First-principles data

- NaCu6O8 (space group Fm-3m): r2SCAN+U max. atomic moment 0.39 μ_B, spontaneous magnetization 0.19 T, modulus of the electron spin polarization P(E_F) 100 %, energy of the lowest non-ferromagnetic order relative to the ferromagnetic state 17 meV per magnetic atom
- AgCO2 (silver oxalate) (space group No. 14), (10-1) face: DFT (r2SCAN) surface energy per unit area 0.59 J m-2
- MgTi36CdSi16N18 (space group P-6m2): DFT (r2SCAN) total magnetic moment per atom 0.00 μB/atom
- zinc-blende boron phosphide (space group No. 216): hybrid DFT (HSE06) calculated E_g^dir 4.34 eV; vs expt.: BP (F-43m): smallest direct gap 4.25 eV (film, photo- and electroreflectance)
- Y3Au7Sn3 intermetallic (space group No. 176): DFT (r2SCAN) G-modulus 24 GPa, Young's modulus E 66 GPa
- (10-10) C14 Laves phase MgZn2 surface: DFT (r2SCAN) surface energy per unit area 0.92 J m-2
- PrLuO3 perovskite: r2SCAN+rVV10 electron DOS mass 3.74 m0, hole density-of-states effective mass 3.10 m0, minimum CB to CB+1 separation ΔE_min around the CBM 0.00 eV, m*_e along the lightest axis 1.19 m0, maximum directional electron effective mass 3.36 m0, energy separation between the CBM and the opposite-spin conduction band edge 0.00 eV
- Ag3PTe4 (space group No. 31): r2SCAN+rVV10 total magnetic moment per atom 0.00 μB/atom